Computed values

Formula	Space group	Method	Shear modulus [GPa]	Young's modulus of elasticity [GPa]	Poisson's ratio (μ)	Density [g/cm3]	Bulk modulus under hydrostatic loading [GPa]	Universal anisotropy index (5G_V/GR + KV/KR − 6)	lab value
MoSc2O6	P4_2/mnm, #136	r2SCAN meta-GGA	89.3	233	0.30	4.45	194	1.7	-
Y3PtIn3Si2	P-62m	r2SCAN meta-GGA	46.2	118	0.28	7.34	89.4	0.78	-
RhMgY2O6	P2_1/c, #14	r2SCAN meta-GGA	83.5	217	0.30	5.88	178	0.21	-
ordered Hf0.25Ti0.75Sb0.5As0.5	P3m1, #156	r2SCAN meta-GGA	66.5	167	0.26	7.51	113	0.90	-
RuInBiO6	P-31c, #163	r2SCAN meta-GGA	63.0	159	0.26	7.48	105	0.69	-
BiIn2Au4Ba	R-3m, #166	r2SCAN meta-GGA	16.2	44.7	0.38	11.1	59.6	3.5	-
SnPt2Ca2	Immm, #71	r2SCAN meta-GGA	37.7	98.8	0.31	8.66	82.4	0.70	-
Ga3Co4Mg	R-3m, #166	r2SCAN meta-GGA	93.0	226	0.22	8.05	133	0.37	-
Ga6PtBa	P4/mmm, #123	r2SCAN meta-GGA	36.9	95.0	0.29	7.72	74.5	0.10	-
Au2Se6As2F12	P-1, #2	r²SCAN+rVV10	10.6	28.3	0.34	5.57	27.1	4.3	-
Sc6AsS5	C2/m	r2SCAN meta-GGA	58.8	148	0.26	3.85	103	1.1	-
Rh5MnMg4	P4/mmm, #123	r2SCAN meta-GGA	69.3	178	0.28	7.61	135	0.36	-
B2 CdDy	-	r2SCAN meta-GGA	29.3	76.2	0.30	8.87	63.1	1.6	-
monazite-type BiPO4	P21/c	r2SCAN meta-GGA	49.1	128	0.30	6.80	106	0.51	bulk modulus = 117 GPa (high-pressure powder X-ray diffraction); BiPO4 (P21/m): density = 6.323 g/cm³
cubic CdTe	-	r²SCAN+rVV10	13.6	36.8	0.36	5.75	42.4	1.0	shear modulus = 13.9 GPa (polycrystal), Young's modulus = 35.9 GPa (ceramic, 298 K, hot pressed), Poisson's ratio = 0.4, density = 5.849 g/cm³, bulk modulus = 42 GPa (zincblende, powder, high-pressure XRD)
Ta3Nb4Au2	C2/m	r2SCAN meta-GGA	63.3	171	0.35	13.6	193	0.42	-